Compound	Space group	System	Functional	Remark	Result	observed
BaSn₅	P6/mmm	lattice fixed to that of BaAu₅	PBEsol	-	density of states within about 0.2 eV of the Fermi level 0.507 states/eV per atom; Drude plasma energy (mean over directions) 6.669 eV; Drude plasma energy (in the basal plane) 5.872 eV; Drude plasma energy (along c) 8.028 eV; resistivity times mean free path, ρλ (mean over directions) 11.44 10⁻¹⁶ Ω m²; resistivity times mean free path, ρλ (in the basal plane) 12.80 10⁻¹⁶ Ω m²	-
NbVC	P3m1	-	PBEsol	-	density of states within about 0.2 eV of the Fermi level 0.593 states/eV per atom; mean Fermi velocity 2.362 10⁵ m/s; elastic constant C11 428.7 GPa; elastic constant C12 145.7 GPa; elastic constant C13 124.7 GPa; elastic constant C33 420.4 GPa	-
YPb3	Pm-3m	on the lattice of YIn3	PBE+SOC	doubtful	density of states within about 0.2 eV of the Fermi level 0.479 states/eV per atom; mean Fermi velocity 5.852 10⁵ m/s	-
full-Heusler ScPd₂Sn	-	-	LDA (VWN)	-	density of states within about 0.2 eV of the Fermi level 0.496 states/eV per atom; mean Fermi velocity 4.914 10⁵ m/s	-
NbW₃	P4/mmm	-	vdW-DF2	-	density of states within about 0.2 eV of the Fermi level 0.417 states/eV per atom; mean Fermi velocity 7.382 10⁵ m/s	-
rock-salt SiC	-	-	LDA	-	density of states within about 0.2 eV of the Fermi level 0.153 states/eV per atom; mean Fermi velocity 5.120 10⁵ m/s	-
TaCo₂Al	P4/mmm	lattice fixed to that of TaRu₂Al	r2SCAN	-	density of states within about 0.2 eV of the Fermi level 0.349 states/eV per atom; mean Fermi velocity 4.248 10⁵ m/s; spin polarisation near the Fermi level 69.81 %; largest spin moment on one atom 1.292 μB	unstrained TaCo2Al (Fm-3m): ordered moment 0.75 μB (for Co)
hexagonal close-packed Sr	-	-	LDA	-	density of states within about 0.2 eV of the Fermi level 1.360 states/eV per atom; mean Fermi velocity 2.393 10⁵ m/s	-